DFT results

Formula & Symmetry & experimental value & Functional & Result \\
\hline
zavaritskite (BiOF) & P4/nmm & band gap = 3.6 eV (direct) & HSE & theoretical direct band gap 4.46 eV \\
NaLiTa2O6 & Pmn21 & - & r²SCAN & theoretical direct band gap 3.69 eV \\
Be1 C2 Ca1 O6 & C2 & - & HSE & theoretical direct band gap 7.48 eV; calculated density 2.57 g/cm³; signed distance to the hull of all other phases (positive above) 47 meV/atom \\
RbH2SBr & Pmma & - & HSE & theoretical direct band gap 5.33 eV \\
Cs1 In1 Te2 & I4/mcm & - & HSE & theoretical direct band gap 2.49 eV; calculated density 5.10 g/cm³ \\
Al1 K1 P2 S6 & P312 & - & HSE & theoretical direct band gap 3.94 eV \\
Al2 Te6 Zn3 & P1 & - & HSEsol & theoretical direct band gap 2.25 eV; calculated density 5.25 g/cm³; signed distance to the hull of all other phases (positive above) 19 meV/atom \\
F2 In1 O2 Tl1 & Fdd2 & - & HSE & theoretical direct band gap 1.86 eV \\
Ba1 O6 Pa2 & P6$_{3}$/mmc & - & HSE & theoretical direct band gap 5.02 eV; theoretical energy gap including spin-orbit interaction 4.73 eV \\
Ag1 Cs2 F6 Sc1 & Fm-3m & - & PBE0 & theoretical direct band gap 6.72 eV; calculated density 4.75 g/cm³; signed distance to the hull of all other phases (positive above) -26 meV/atom \\
P2 Sr1 Zn2 & P-3m1 & smallest direct gap = 1.89 eV (powder, diffuse reflectance) & r2SCANh & theoretical direct band gap 1.81 eV; calculated density 4.55 g/cm³; signed distance to the hull of all other phases (positive above) -102 meV/atom \\
IrPTe & P213 & - & GGA-PBE & theoretical direct band gap 1.51 eV \\
O2 Sn1 & I4/m & O2 Sn1 (P42/mnm): band gap = 3.5 eV (n-type electrode) & r2SCAN+rVV10 & theoretical direct band gap 2.85 eV \\
Na3As & P63/mmc & density = 2.328 g/cm³ (hexagonal) & HSEsol & theoretical direct band gap 0.74 eV; calculated density 2.45 g/cm³; signed distance to the hull of all other phases (positive above) -230 meV/atom \\
Pb1 Se1 & R3 & Pb1 Se1 (rocksalt, Fm-3m): smallest direct gap = 0.29 eV (300 K) & HSE & theoretical direct band gap 1.25 eV \\
C2 Li2 Mg1 O6 & P-1 & - & r2SCAN+rVV10 & theoretical direct band gap 6.21 eV \\